Computed values

## InAlO3 (R3)
DFT-PBEsol results
cell volume per atom: 11 A^3/atom

## sodium hexafluorophosphate (Fm-3m)
DFT-PBEsol results
remark: doubtful
cell volume per atom: 15 A^3/atom
experiment: volume 13.79 Å³/atom (diffraction)

## Pb2SSe (R-3m)
DFT (LDA) results
cell volume per atom: 27 A^3/atom

## Ti5Sn3 (P63/mcm)
PW91 results
cell volume per atom: 19 A^3/atom
experiment: volume 19.13 Å³/atom (diffraction)